{"formula": "Cs4AuHCl2", "sg": "P2/m, monoclinic", "case": "+0.5% uniaxial strain along [010]", "xc": "hybrid DFT (HSE06)", "volume [Å³/atom]": 43.8}
{"formula": "CdSn2I6", "sg": "C2/m, monoclinic", "case": "+0.5% uniaxial strain along [100]", "xc": "TASK", "calculated smallest direct gap [eV]": 2.787}
{"formula": "Cs2MoOF5", "sg": "I4mm, tetragonal", "xc": "WC", "largest spin moment on one atom [μB]": 0.834}
{"formula": "AuAlS2", "sg": "R-3m, rhombohedral", "xc": "DFT-PBEsol", "lowest optical phonon at the zone centre (negative if imaginary) [cm⁻¹]": 86.97, "mean electronic relative permittivity": 8.085, "long-wavelength refractive index (mean over directions)": 2.843, "birefringence (extraordinary less ordinary index)": 0.363}
{"formula": "NaAlPb2O6", "sg": "R3", "xc": "SCAN", "electron effective mass [m_e]": 0.28}
{"formula": "In3Al3PN5", "sg": "P3m1, trigonal", "xc": "MACE-MPA-0 (machine-learned potential)", "remark": "without LO-TO splitting", "highest zone-center phonon [cm-1]": 738}
{"formula": "Hf3Ge", "sg": "Pm-3m, cubic", "xc": "mBEEF", "density of states within about 0.2 eV of the Fermi level [states/eV per atom]": 0.841, "mean Fermi velocity [10⁵ m/s]": 3.966}
{"formula": "MgCdInBi", "sg": "Pmmm, orthorhombic", "case": "-2.4% uniaxial strain along [001], other dimensions held", "xc": "DFT (r2SCAN)", "mean distance to the nearest neighbour [Å]": 3.104, "shortest distance from Cd to its first shell of neighbours [Å]": 3.104, "longest distance from Cd to its first shell of neighbours [Å]": 3.401}
{"formula": "1T-tantalum disulphide", "case": "+1.2% uniaxial strain along [11-20]", "xc": "r²SCAN+D3(BJ)", "volume [Å³/atom]": 19.5, "measured": "unstrained TaS2 (Fmm2): volume = 35.06 Å³/atom (diffraction)"}
{"formula": "WPt2Al", "sg": "P4/mmm", "xc": "DFT-PBEsol", "density [g/cm³]": 17.03, "mean distance to the nearest neighbour [Å]": 2.701, "lattice constant a [Å]": 2.757, "lattice constant c [Å]": 7.714, "mean distance from the Pt site to its 12 nearest neighbours [Å]": 2.747}
{"formula": "Si5C", "sg": "I-4m2", "case": "at 10 GPa", "xc": "DFT-PBEsol", "volume [Å³/atom]": 15.2}
{"formula": "ordered In0.4Ga0.2Al0.4As", "sg": "I-4m2, tetragonal", "xc": "r²SCAN+D3(BJ)-ATM", "remark": "doubtful", "mean electronic relative permittivity": 10.36, "long-wavelength refractive index (mean over directions)": 3.218}
{"formula": "CaLaPdGa", "sg": "F-43m", "xc": "PET-OMat-S (machine-learned potential)", "longitudinal speed of sound in a polycrystal [km/s]": 3.414, "transverse speed of sound in a polycrystal [km/s]": 1.464, "elastic Debye temperature [K]": 169.0}
{"formula": "Cu2NiCo", "sg": "P4/mmm, tetragonal", "xc": "DFT (r2SCAN)", "magnetic moment [μB/atom]": 0.67}
{"formula": "AgCuHgGeS4", "sg": "I-4, tetragonal", "xc": "DFT-PBEsol", "remark": "without LO-TO splitting", "highest zone-center phonon [cm-1]": 361}
{"formula": "ordered Mg0.2Cd0.2Zn0.6S", "sg": "R3m, rhombohedral", "case": "+2% uniaxial strain along [1-100], other dimensions held", "xc": "hybrid DFT (HSE06)", "calculated band gap [eV]": 2.81}
{"formula": "WV2S5Te", "sg": "Cm, monoclinic", "xc": "HSE06+D3(BJ)", "calculated band gap [eV]": 0.00}
{"formula": "SnSi4C", "sg": "Imm2, orthorhombic", "xc": "hybrid DFT (HSE06)", "transverse speed of sound in a polycrystal [km/s]": 4.295, "elastic Debye temperature [K]": 536.8}
{"formula": "NaSr2InI2Br4", "sg": "P1, triclinic", "case": "at 2 GPa", "xc": "MACE-MPA-0 (machine-learned potential)", "volume [Å³/atom]": 34.3}
{"formula": "TiTaNbIr", "sg": "F-43m, cubic", "case": "-1.5% biaxial strain in the (001) plane, other dimensions held", "xc": "DFT (LDA)", "density of states within about 0.2 eV of the Fermi level [states/eV per atom]": 0.714, "mean Fermi velocity [10⁵ m/s]": 3.809}
{"formula": "CsKPb2O3", "sg": "C2, monoclinic", "xc": "r²SCAN+rVV10", "hole mass (harmonic mean over directions) [m_e]": 0.361, "energy of mixing from K2Pb2O3 and Cs2Pb2O3 in the I213 structure [meV/atom]": 19.20}
{"formula": "ordered AgAlS0.5Se1.5", "sg": "C2, monoclinic", "case": "+1.2% uniaxial strain along [100]", "xc": "DFT (r2SCAN)", "volume [Å³/atom]": 23.7}
{"formula": "Tl2ZnGeS4", "sg": "I-42m", "xc": "hybrid DFT (HSE06)", "calculated band gap [eV]": 1.39}
{"formula": "FrYSe2", "sg": "R-3m", "case": "+1.6% uniaxial strain along [11-20]", "xc": "hybrid DFT (HSE06)", "mean transverse strain [%]": -0.385}